{"compound": "hexagonal TiIrGe", "space_group": "P-6m2, no. 187", "method": "DFT (PBEsol)", "heat of formation [eV atom⁻¹]": -0.75}
{"compound": "monoclinic ScPb2TaO6", "space_group": "P21/c, no. 14", "experimental value": "ScPb2TaO6 (Fm-3m): highest zone-centre phonon = 823 cm⁻¹ (single crystal, Raman scattering)", "method": "DFT (PBEsol)", "remark": "without LO-TO splitting", "highest optical phonon frequency at Γ [cm-1]": 798}
{"compound": "monoclinic La3Ru2Ga3", "space_group": "C2/m, no. 12", "method": "r2SCAN meta-GGA", "mass per unit volume [g/cm³]": 7.324, "mean nearest-neighbour distance [Å]": 2.748, "a-axis length [Å]": 16.17, "lattice parameter b [Å]": 4.592, "unit cell dimension c [Å]": 5.107, "β (conventional cell) [degrees]": 98.05}
{"compound": "tetragonal RuPt4Zn", "space_group": "P4/mmm, no. 123", "method": "HSE06 hybrid DFT", "bulk elastic modulus [GPa]": 253}
{"compound": "A15 V3Ge", "space_group": "Pm-3n", "system": "+0.5% uniaxial strain along [110]", "experimental value": "unstrained V3Ge (A15, Pm-3n): band gap = 0 eV (a metal, no gap)", "method": "vdW-DF3-opt1", "calculated band-gap energy [eV]": 0.00}
{"compound": "Heusler Co2FeIn", "method": "HSE06 hybrid DFT", "density of states N(E) averaged over approximately EF ± 0.2 eV [states/eV per atom]": 0.475, "spin polarisation near the Fermi level [%]": -53.09, "shear modulus (VRH average) [GPa]": 68.81, "Hill-averaged Young's modulus [GPa]": 170.8, "second-order elastic constant C11 [GPa]": 170.9, "second-order elastic constant C12 [GPa]": 79.19}
{"compound": "C12H8AgN5O3", "space_group": "C2", "system": "at 3 GPa", "method": "rVV10", "me* [mₑ]": 1.96}
{"compound": "trigonal Ce2AgAuSi2", "space_group": "P3m1, no. 156", "method": "DFT (PBEsol)", "spin polarisation near the Fermi level [%]": 74.75, "largest single-site spin moment (m_max) [Bohr magnetons]": 0.723}
{"compound": "orthorhombic ZrAuAl", "space_group": "Imma, no. 74", "method": "EAM (force field)", "shear modulus (VRH average) [GPa]": 25.93, "Hill-averaged Young's modulus [GPa]": 72.71, "νH": 0.402, "vL (polycrystal) [km s⁻¹]": 4.184, "S-wave velocity of the polycrystalline material [km s⁻¹]": 1.693, "θD from elastic constants [K]": 212.8}
{"compound": "tetragonal RuFe3Zn4", "space_group": "P4/mmm, no. 123", "method": "r2SCAN meta-GGA", "mean atomic volume [Å³ per atom]": 12.9}
{"compound": "triclinic C14H8Fe2N6O4S4", "space_group": "P-1, no. 2", "system": "at 4 GPa", "method": "SCAN", "largest single-site spin moment (m_max) [Bohr magnetons]": 2.656}
{"compound": "zinc-blende beryllium telluride", "system": "+0.8% biaxial strain in the (111) plane", "method": "GFN1-xTB (tight binding)", "mean atomic volume [Å³ per atom]": 21.7}
{"compound": "rhombohedral carbon oxysulfide (COS)", "space_group": "R3m, no. 160", "method": "DFT-LDA", "second-order elastic constant C13 [GPa]": 2.44, "second-order elastic constant C33 [GPa]": 54.51, "second-order elastic constant C44 [GPa]": 3.63, "νH": 0.293}
{"compound": "tetragonal CaRhCoP2", "space_group": "I-4m2, no. 119", "system": "at 4 GPa", "method": "PBEsol+DMFT", "largest long-lived d-shell local moment in the paramagnetic state [Bohr magnetons]": 0.410, "maximum instantaneous local moment of a d shell [Bohr magnetons]": 1.410, "effective mass enhancement": 1.530}
{"compound": "tetragonal Ba2CoAgN", "space_group": "P4/mmm, no. 123", "method": "DFT (PBEsol)", "mean atomic volume [Å³ per atom]": 22.8}
{"compound": "trigonal SnGe4Si7", "space_group": "P3m1, no. 156", "system": "+3% biaxial strain in the (0001) plane", "method": "HSE06 hybrid DFT", "calculated band-gap energy [eV]": 0.42}
{"compound": "monoclinic lead zirconium oxide (PbZrO3)", "space_group": "P21/m, no. 11", "system": "+1.2% uniaxial strain along [010]", "method": "r2SCAN meta-GGA", "remark": "doubtful", "me* [mₑ]": 0.67}
{"compound": "monoclinic Zr4HfAlN6", "space_group": "C2/m, no. 12", "system": "-1% biaxial strain in the (001) plane", "method": "r2SCAN meta-GGA", "a-axis length [Å]": 12.24, "lattice parameter b [Å]": 3.227, "unit cell dimension c [Å]": 8.085, "mass per unit volume [g/cm³]": 7.141, "mean nearest-neighbour distance [Å]": 2.041, "minimum first-shell coordination distance d_min of Zr [Å]": 2.034}
{"compound": "monoclinic elemental selenium (Se)", "space_group": "C2/m, no. 12", "system": "at 6 GPa", "method": "r²SCAN+D3(BJ)", "remark": "doubtful", "density of states N(E) averaged over approximately EF ± 0.2 eV [states/eV per atom]": 0.454}
{"compound": "cubic BaSrPbRuO6", "space_group": "F-43m, no. 216", "method": "HSE06 hybrid DFT", "remark": "not the ground state; without LO-TO splitting", "highest optical phonon frequency at Γ [cm-1]": 676}
{"compound": "La4GeSi3", "space_group": "Pmm2", "system": "-1.5% biaxial strain in the (001) plane", "method": "HISS", "mean atomic volume [Å³ per atom]": 25.4}
{"compound": "orthorhombic CsO2Cl", "space_group": "Cmcm, no. 63", "method": "mTASK", "me* [mₑ]": 1.14}
{"compound": "trigonal KGaBiH", "space_group": "P3m1, no. 156", "method": "r2SCAN meta-GGA", "remark": "doubtful: the gap is so narrow that the bands may be inverted", "harmonic average of the effective mass of holes over crystal directions [mₑ]": 0.038}
{"compound": "orthorhombic V4CdO10", "space_group": "Amm2, no. 38", "method": "HSE06 hybrid DFT", "remark": "doubtful", "calculated band-gap energy [eV]": 1.64}
{"compound": "orthorhombic antimony(III) sulfide", "system": "-0.75% biaxial strain in the (100) plane", "method": "rev-vdW-DF2", "harmonic average of the effective mass of holes over crystal directions [mₑ]": 0.880, "strain energy per atom [meV atom⁻¹]": 0.790, "average in-plane stress (tensile positive) [GPa]": -0.674}
{"compound": "tetragonal FePt3", "space_group": "I4/mmm, no. 139", "experimental value": "FePt3 (Pm-3m): formation enthalpy = -82.6 kJ/mol (give or take 0.024)", "method": "r2SCAN meta-GGA", "heat of formation [eV atom⁻¹]": -0.25}
{"compound": "cubic TiMnPtIn", "space_group": "F-43m, no. 216", "method": "DFT (PBEsol)", "remark": "doubtful", "mean atomic volume [Å³ per atom]": 15.5}
{"compound": "cation-ordered orthorhombic zinc titanium nitride", "method": "HSE06 hybrid DFT", "calculated lowest direct band-gap energy E_dir [eV]": 4.002}
{"compound": "orthorhombic V3PtB4", "space_group": "Pmmm, no. 47", "system": "+1.5% biaxial strain in the (001) plane", "method": "r2SCAN meta-GGA", "mean atomic volume [Å³ per atom]": 9.6}
{"compound": "orthorhombic ordered Sn0.5Ge0.5O2", "space_group": "Cmmm, no. 65", "system": "+2.4% biaxial strain in the (100) plane", "method": "r2SCAN meta-GGA", "mean atomic volume [Å³ per atom]": 11.1}
{"compound": "K3TaSe4", "space_group": "I-42m", "method": "HSE06 hybrid DFT", "remark": "doubtful", "harmonic average of the effective mass of holes over crystal directions [mₑ]": 3.609}
{"compound": "monoclinic Li3GaH6", "space_group": "C2/m, no. 12", "method": "RPA@r²SCAN", "heat of formation [eV atom⁻¹]": -0.17}